Simulation summary

1. MnCoS2 (R-3m, #166), uniaxial [0001] strain of +2%: DFT (PBEsol) total magnetic moment per atom 1.09 μB per atom
2. PdFe2 (Fmmm, #69), at the lattice parameters of MnFe2: DFT (PBEsol) total magnetic moment per atom 1.65 μB per atom
3. Sr2RuTaO6 (P4/mmm, #123): DFT (PBE) total magnetic moment per atom 0.11 μB per atom
4. Co5Ru3 (P-6m2): revPBE total magnetic moment per atom 1.03 μB per atom
5. FeOsO4 (C2/m, #12): DFT (r2SCAN) total magnetic moment per atom 0.53 μB per atom
6. CsCl-type PdMn: DFT (r2SCAN) (remark: not the ground state) total magnetic moment per atom 2.29 μB per atom
7. RbFeSnO4 (P31c, #159): PBE+U total magnetic moment per atom 0.00 μB per atom
8. AuMn (Pm-3m), on the lattice of AuZn: MS2 total magnetic moment per atom 2.09 μB per atom
9. brunogeierite (Fe2GeO4): DFT (PBE) total magnetic moment per atom 1.14 μB per atom
10. PdPt2Ni (Pmmm, #47), uniaxial [010] strain of -3.6%: DFT-LDA total magnetic moment per atom 0.00 μB per atom
11. VCuCl2F (C2/m, #12), under an applied pressure of 3 GPa: DFT (r2SCAN) total magnetic moment per atom 0.00 μB per atom
12. Mn3Fe3GaGe (P4mm, #99): DFT (PBEsol) total magnetic moment per atom 1.49 μB per atom
13. Fe7Co4Pt3 (P4/mmm, #123): DFT (r2SCAN) total magnetic moment per atom 2.14 μB per atom
14. Fe2CoNi (P4/mmm, #123), (100)-plane biaxial strain: +1%: DFT (PBEsol) total magnetic moment per atom 1.94 μB per atom
15. Na2Mn2AsSb (P4mm), -2.25% biaxial strain in the (001) plane: DFT-LDA total magnetic moment per atom 0.00 μB per atom
16. rhombohedral CrI3: rVV10 total magnetic moment per atom 0.75 μB per atom; vs experimental value: saturation moment per atom 0.775 μB (BiI3 type)
17. Tl2ZnFeF7 (Imma, #74): DFT (r2SCAN) total magnetic moment per atom 0.00 μB per atom
18. Fe2PBr (R-3m, #166): WC total magnetic moment per atom 0.49 μB per atom
19. TiBiLa2O6 (R3): DFT (PBEsol) total magnetic moment per atom 0.10 μB per atom
20. fct CoPt: DFT (r2SCAN) total magnetic moment per atom 1.22 μB per atom; vs experimental value: net moment 1.2 μB/atom
21. CoCu (C2/m), C2/m order: DFT (PBE) total magnetic moment per atom 0.78 μB per atom
22. Pt5CoSi2Ge (Pm, #6), +2% biaxial strain parallel to (001), zero out-of-plane strain: DFT (PBEsol) total magnetic moment per atom 0.07 μB per atom
23. Cr2BiCo3O8 (R-3m, #166): PBE+U total magnetic moment per atom 0.29 μB per atom
24. BaMn4O9 (Pmmn, #59): PBE+U total magnetic moment per atom 0.86 μB per atom